DFT results

HSE06 predicts that GeSe (R3̄m) has a calculated electronic band gap of 0.11 eV. When GeSe (orthorhombic, Pnma) is measured, the band gap is 1.14 eV (single crystal). r2SCAN predicts that Ba₂Mg₃F₁₀ (C2/m) has an enthalpy of formation of -3.99 eV/atom. G0W0 from r²SCAN gives TiSn₅O₁₂ (Pc) (start: r²SCAN, carriers: electrons) a G0W0 electron effective mass along the lightest direction of 0.20 m₀, a largest principal electron effective mass (G₀W₀) of 28.49 m₀, an assured m*_DOS,e (G₀W₀) of 0.43 m₀, an electron Fermi-surface complexity factor from one-shot GW of 1.5 and an assured G₀W₀ conduction-band complexity factor of 1.5. r²SCAN+rVV10 predicts that BaGe₂Te₅ (I4̄2d) has a mass density of 5.14 g/cc, a signed distance to the hull of all other phases (positive above) of 70 meV/atom and a cohesive energy of the solid of 3.36 eV/atom. r2SCAN gives tetragonal Ta (P4₂/mnm) a volume per atom of 18.4 Å^3/atom. Measurements on Ta (P-421m) find a volume of 18.44 Å³/atom (295 K, diffraction). Boltzmann equation in the hybrid HSE06 predicts that Tl2PbVO4 (P21/m) (temperature: 300) has a phonon ⟨Γ/ω⟩ at 300 K (HSE06, BTE) of 7.67 % and a relative coherence contribution to the lattice thermal conductivity at 300 K (BTE, HSE06) of 31.08 %. r2SCAN predicts that Si5Se6S4 (I-4) has a bulk modulus B of 11 GPa. r²SCAN+U gives Cu3Ti2O6 (C2/m) a mass density of 4.74 g/cc. HSE06 predicts that FeCrO₃ (R3c) (temperature: 300) has a four-phonon scattering fraction for heat-carrying phonons at 300 K (BTE, HSE06) of 3.7 % and a HSE06 BTE mean free path Λ50 at 50% thermal conductivity accumulation at 300 K of 93.6 nm. r2SCAN gives HfIr₃B (Pm3̄m) an enthalpy of formation of -0.63 eV/atom. r2SCAN gives TiC (P6₃/mmc) an enthalpy of formation of -0.75 eV/atom. Measurements on TiC (Fm-3m) find a formation enthalpy of -184.1 kJ/mol, or -0.954 eV/atom (298.15 K, oxygen bomb calorimetry). r2SCAN gives Li₅Cu₃Hf₂Ti₂O₁₂ (C2) an enthalpy of formation of -2.58 eV/atom. Boltzmann equation in r²SCAN+U gives MgNiMnF₆ (Pmn2₁) (temperature: 300) a mean fractional linewidth ⟨Γ/ω⟩ at T = 300 K from the r2SCAN+U phonon Boltzmann equation of 1.96 % and a wave-like tunneling fraction of the lattice thermal conductivity at 300 K from the Boltzmann transport equation with r2SCAN+U of 8.45 %. HSE06 predicts that ZnWN₂ (P6̄m2) (NSP calculation) has a calculated electronic band gap of 0.00 eV. r2SCAN gives Zn₅Ga₁₂O₂N₁₄ (Imm2) a mass density of 5.33 g/cc and a signed distance to the hull of all other phases (positive above) of 86 meV/atom. r2SCAN predicts that ZnBe4Se5 (R3m) has an enthalpy of formation of -0.89 eV/atom. r²SCAN+rVV10 predicts that NaAsSeS (Cc) has a calculated electronic band gap of 1.16 eV. r²SCAN+U predicts that Li₇V₂O₆F₃ (C2/m) has a bulk modulus B of 102 GPa. r²SCAN+rVV10 predicts that Pd₅As₂Se₈ (C2/c) has a bulk modulus B of 51 GPa. r2SCAN predicts that the (102) surface of WTc (P4₂/mmc) has a surface formation energy of 3.35 J/m^2. r2SCAN gives La3Cu2O4Se2 (I4/mmm) (spin-orbit: if heavy) a phonon contribution to the resistivity at T = 300 K along the best-conducting axis of 72.62 μΩ·cm, a ratio of the largest to the smallest principal resistivity of 78.54, a phonon contribution to the resistivity at 77 K from Ziman's formula with the r2SCAN functional and any spin-orbit coupling (SOC) correction of 21.78 μΩ·cm, a temperature coefficient of the phonon-limited resistivity at 300 K (r2SCAN, with any spin-orbit correction) of 0.348 % per K, an electron transport relaxation time τtr at 300 K (Drude model, r2SCAN, incl. any SOC correction) of 13.6 fs and a ħω_p (r2SCAN, incl. any SOC correction) of 1.82 eV. HSE06 gives Be3CoS4 (I-42m) a calculated smallest direct gap of 3.18 eV. Boltzmann equation in r²SCAN predicts that NaCaLuZn₃O₆ (P2₁2₁2₁) (temperature: 300) has a r²SCAN-calculated mean κph at 300 K of 1.72 W/mK, a lowest directional κL at 300 K (r2SCAN, phonon BTE) of 1.38 W/mK, a r2SCAN Boltzmann-transport lattice thermal conductivity anisotropy (highest/lowest direction) at 300 K of 1.50, a mean relative phonon linewidth at 300 K (r2SCAN) of 4.4 % and an off-diagonal share of the lattice thermal conductivity at 300 K from r2SCAN Boltzmann transport of 38.21 %. r2SCAN gives CuMoO2 (R-3m) a bulk modulus B of 215 GPa.